DFT results

GaAl2P2As (I-4m2, No. 119), +4.5% uniaxial deformation along [110]
functional: GFN1-xTB (tight binding)
V/N: 22.1 A^3/atom

CdGeAsP (I212121, No. 24)
functional: PET-MAD-S 1.6 (machine-learned potential)
V/N: 23.8 A^3/atom

YTi2Al4 (I4/mmm)
functional: DFT (PBEsol)
V/N: 18.0 A^3/atom

ordered AlP0.4As0.4Sb0.2 (Imm2, No. 44), under 6 GPa
functional: GFN1-xTB (tight binding)
V/N: 20.6 A^3/atom

LaCo3Pd2 (Cmmm, No. 65), -3% uniaxial deformation along [010]
functional: DFT (PBEsol)
V/N: 15.5 A^3/atom

SrMgSSe (R3m)
functional: DFT (PBEsol)
V/N: 23.2 A^3/atom

ordered In1.25Ga0.25Al0.5O3 (P1, No. 1), +1% equibiaxial strain in (100)
functional: DFT (r2SCAN)
V/N: 11.6 A^3/atom

ordered Ba0.5Sr0.5YSe3 (Cm, No. 8)
functional: DFT (PBEsol)
V/N: 31.1 A^3/atom

InBP2 (R3m, No. 160), +1.2% uniaxial deformation along [1-100]
functional: DFT (PBEsol)
V/N: 18.0 A^3/atom

GaAl4P2As3 (R3m)
functional: DFT (r2SCAN)
V/N: 21.9 A^3/atom

Mg2In2O5 (R3m), +1.5% uniaxial strain along [0001]
functional: PBEsol+D3(BJ)
V/N: 13.1 A^3/atom

alpha′-Ag3In (Pm-3m)
functional: WC
V/N: 18.2 A^3/atom
expt.: volume = 17.79 Å³/atom (diffraction)

TiVCSi (P-3m1, No. 164)
functional: rVV10
V/N: 12.3 A^3/atom

Li2AcAlSe3S (Cm, No. 8)
functional: r2SCAN+D3(BJ)-ATM+SOC
V/N: 22.9 A^3/atom

AlIn3N2PAs (P1, No. 1), -1% uniaxial deformation along [001]
functional: DFT (PBEsol)
V/N: 18.7 A^3/atom

Li2SiS3 (Cc, No. 9)
functional: DFT (r2SCAN)
V/N: 19.5 A^3/atom

TiTa4 (R-3m, No. 166), -1.2% equibiaxial strain in (0001)
functional: HISS
V/N: 17.6 A^3/atom

TaNbAgNi (P4mm, No. 99)
functional: AM05
V/N: 15.6 A^3/atom

TiNbSn2As2 (P4mm, No. 99)
functional: SevenNet-0 (machine-learned potential)
V/N: 19.7 A^3/atom

ordered Zn0.5Cd0.5P2 (Pc, No. 7)
functional: DFT (PBEsol)
V/N: 21.0 A^3/atom

ordered Zn0.5Hg0.5Se (Cm, No. 8)
functional: DFT (r2SCAN)
V/N: 26.0 A^3/atom

YIn4GaN6 (C2/m, No. 12)
functional: DFT (PBEsol)
V/N: 12.4 A^3/atom

MoPtNi2 (I4/mmm, No. 139)
functional: DFT (r2SCAN)
V/N: 12.9 A^3/atom

SrPd2In (P63/mmc), +0.5% uniaxial strain along [11-20]
functional: hybrid DFT (HSE06)
V/N: 24.1 A^3/atom

wurtzite gallium phosphide
functional: DFT (r2SCAN)
V/N: 20.3 A^3/atom
expt.: GaP (F-43m): volume = 20.24 Å³/atom (diffraction)

ZrPtSe2Te2 (P3m1), +1.5% uniaxial strain along [11-20]
functional: HSE06+D3(BJ)
V/N: 23.7 A^3/atom

Nb3CuAu2Zn6 (Cmmm, No. 65), -1.2% uniaxial deformation along [010]
functional: HISS+SOC
V/N: 15.3 A^3/atom

ordered Hf1.5Ti0.5Pd (P4mm, No. 99)
functional: PET-OMat-S (machine-learned potential)
V/N: 18.7 A^3/atom

V2Mn (I4/mmm, No. 139), -1.5% equibiaxial strain in (110)
functional: optB88-vdW
V/N: 12.0 A^3/atom

V2GeC (P63/mmc, No. 194)
functional: hybrid DFT (HSE06)
V/N: 11.5 A^3/atom

CoBiS (Pmn21), +2.25% biaxial strain in the (010) plane
functional: rev-vdW-DF2
V/N: 18.6 A^3/atom

Ba2AuAs (R-3m, No. 166)
functional: PET-OMat-S (machine-learned potential)
V/N: 39.3 A^3/atom